First-principles data

GAM run on La5PSb4 (I4/mmm), +3.6% biaxial strain in the (001) plane, other dimensions held finished: total energy per atom referenced to zero strain = 23.17 meV per atom, average in-plane normal stress (+ tensile, − compressive) = 3.276 GPa
HSE06 run on Ta3PdAu2 (P4/mmm) finished: E_form = -0.12 eV per atom
r2SCAN run on iron monoboride (FeB) (Pnma), up-up-down-down antiferromagnetic order finished: max. atomic spin moment ms = 2.006 μB; vs experiment: FeB (Pnma): ordered moment 1.1 μB (for Fe, 4 K, magnetisation)
LDA run on Pt5Ta (C2/m) finished: D(E) averaged from about 0.2 eV below to about 0.2 eV above EF = 0.642 states/eV per atom